Simulation summary

DFT-PBEsol run on tetragonal InAl3P2As2 in P-4m2 finished: atomic volume = 22.8 Å³/atom
PET-OMAD-S (machine-learned potential) run on monoclinic Mg3ZnSe4 in Cm finished: atomic volume = 25.2 Å³/atom
DFT-PBEsol run on half-Heusler ScPdSb in F-43m, at 1.5 GPa finished: atomic volume = 20.5 Å³/atom
GFN1-xTB (tight binding) run on trigonal SnGe in P-3m1 finished: atomic volume = 28.6 Å³/atom
DFT-PBEsol run on rhombohedral barium nitride hydride in R-3m, (0001) biaxial strain, ε = +1% finished: atomic volume = 23.5 Å³/atom [experimental value: unstrained Ba2NH (R-3m): volume 23.97 Å³/atom (293 K, diffraction)]
DFT-PBE run on Na in Im-3m finished: atomic volume = 36.3 Å³/atom [experimental value: volume 37.71 Å³/atom (5 K, diffraction)]
CHGNet 0.3.0 (machine-learned potential) run on orthorhombic Sr2PdO3 in Immm finished: atomic volume = 15.6 Å³/atom [experimental value: volume 15.05 Å³/atom (diffraction)]
WC run on ZrWSi in P3m1 finished: atomic volume = 17.9 Å³/atom
DFT-PBEsol run on NbWC in P4/nmm finished: atomic volume = 12.9 Å³/atom
PET-MAD-S 1.6 (machine-learned potential) run on trigonal magnesium germanium phosphide in P3m1 finished: atomic volume = 22.6 Å³/atom
DFT-PBE run on monoclinic CdHgS2 in Cm finished: atomic volume = 26.7 Å³/atom
DFT (r2SCAN) run on hexagonal TiGe in P6_3/mmc finished: atomic volume = 21.4 Å³/atom
DFT-PBEsol run on CuAu-ordered InGaP2 in P-4m2, (001) biaxial strain, ε = +2% finished: atomic volume = 23.1 Å³/atom
rev-vdW-DF2 run on tetragonal RbLiI2 in P4/mmm finished: atomic volume = 41.0 Å³/atom
DFT-PBEsol run on cubic copper in Fm-3m finished: atomic volume = 11.3 Å³/atom [experimental value: volume 11.81 Å³/atom (diffraction)]
DFT (r2SCAN) run on hexagonal BaLi5 in P6/mmm finished: atomic volume = 29.9 Å³/atom
DFT-PBE run on rhombohedral NaPCO in R3m (remark: doubtful: it relaxed to a cell whose proportions differ from the given one's by over 8%) finished: atomic volume = 23.5 Å³/atom
DFT (LDA) run on antifluorite sodium sulfide in Fm-3m, (110) biaxial strain, ε = +3% finished: atomic volume = 22.7 Å³/atom [experimental value: unstrained Na2S (Fm-3m): volume 23.39 Å³/atom (diffraction)]
DFT-PBEsol run on rock-salt strontium sulfide in Fm-3m finished: atomic volume = 26.6 Å³/atom [experimental value: volume 27.26 Å³/atom (diffraction)]
DFT (r2SCAN) run on blue gold (AuIn2), (001) biaxial strain, ε = -3% finished: atomic volume = 23.1 Å³/atom [experimental value: unstrained AuIn2 (Fm-3m): volume 22.91 Å³/atom (diffraction)]
PET-OMat-S (machine-learned potential) run on zinc-blende boron nitride, [110] axis strained uniaxially by -2.4% finished: atomic volume = 5.8 Å³/atom [experimental value: unstrained BN (F-43m): volume 5.91 Å³/atom (diffraction)]
Stillinger-Weber (force field) run on wurtzite cadmium sulfide in P6_3mc, (0001) biaxial strain, ε = +0.5% finished: atomic volume = 25.0 Å³/atom [experimental value: unstrained CdS (P63mc): volume 25.12 Å³/atom (diffraction)]
DFT (r2SCAN) run on AuCd-type MoPt, (010) biaxial strain, ε = +2.25% finished: atomic volume = 15.6 Å³/atom
DFT-PBE run on zinc-blende ZnS finished: atomic volume = 20.1 Å³/atom [experimental value: volume 20.51 Å³/atom (diffraction)]
PET-OMat-S+D3(BJ) (machine-learned potential) run on half-Heusler TiPdGe, pressure: 20 GPa finished: atomic volume = 15.3 Å³/atom [experimental value: TiPdGe (P-62m) at ambient pressure: volume 15.52 Å³/atom (293 K, diffraction)]
revPBE run on L12 Ag3In finished: atomic volume = 19.5 Å³/atom [experimental value: volume 17.79 Å³/atom (diffraction)]
DFT (r2SCAN) run on delta-AuSn in P63/mmc, +1.6% biaxial strain in the (11-20) plane finished: atomic volume = 23.2 Å³/atom [experimental value: unstrained AuSn (P63/mmc): volume 22.35 Å³/atom (diffraction)]
DFT (r2SCAN) run on cubic AgCuAl2 in Fm-3m finished: atomic volume = 14.7 Å³/atom
DFT-PBEsol run on bcc tantalum finished: atomic volume = 17.7 Å³/atom [experimental value: volume 18.06 Å³/atom (diffraction)]
PET-OMAD-S (machine-learned potential) run on tetragonal YAg2 in I4/mmm finished: atomic volume = 20.5 Å³/atom
DFT-PBEsol run on ZrIr2Zn in Fm-3m finished: atomic volume = 15.4 Å³/atom
DFT-PBE run on hcp yttrium finished: atomic volume = 32.8 Å³/atom [experimental value: volume 33.18 Å³/atom (diffraction)]